## RuWO₅ (space group Pmma), neutral missing oxygen atom (next to 2 Ru and 1 W), 28-site supercell
DFT (PBEsol) results
DOS near EF (about ±0.4 eV): 0.287 states/eV per atom

## AgInSe2 (space group R-3m), (11-20) surface, 7.9 Å film
DFT (r2SCAN) results
theoretical minimum direct band gap: 2.611 eV
experiment: bulk AgInSe2 (chalcopyrite, I-42d): band gap = 1.2 eV (direct)

## PbTe (space group P6₃/mmc)
DFT (r2SCAN) results
C44: 35.55 GPa
Hill-averaged Poisson ratio: 0.277
polycrystalline longitudinal sound velocity: 2.989 km/s
aggregate shear-wave velocity VS: 1.661 km/s
elastic Debye temperature θD: 167.7 K
experiment: PbTe (Fm-3m): Poisson's ratio = 0.26; PbTe (phase not stated): Debye temperature = 136 K (100 K); PbTe (rock-salt, Fm-3m): longitudinal speed of sound = 2910 m/s, or 2.91 km/s (ultrasonic), transverse speed of sound = 1610 m/s (ultrasonic)

## Rh₅PtNi₂ (space group I4/mmm), neutral oxygen interstitial, 32-site supercell
DFT (r2SCAN) results
DOS near EF (about ±0.4 eV): 1.129 states/eV per atom
DOS spin polarization near EF: -32.61 %
net spin magnetic moment per cell: 19.9 Bohr magnetons
largest single-site spin moment (m_max): 1.092 Bohr magnetons

## SrCrMn2F8 (space group Cmmm), (100) surface, 10.5 Å film
DFT (LDA) results
remark: not the ground state
magnetic moment per atom: 1.2 Bohr magnetons per atom

## Cs₂N₃Br(1 0 0) surface (space group P4/mbm), film 6.3 angstroms in thickness
DFT (r2SCAN) results
ionization energy: 5.2 eV

## YbMn₂Ge₂ (space group I4/mmm)
DFT (PBEsol) results
DOS spin polarization near EF: -21.60 %
largest single-site spin moment (m_max): 2.013 Bohr magnetons
experiment: ordered moment = 3.03 μB (powder, for Mn, 10 K, neutron diffraction)

## Li₂CaI₄(1 1 0) surface (space group C2/m), film 13.0 angstroms in thickness
LAK results
EA: 2.4 eV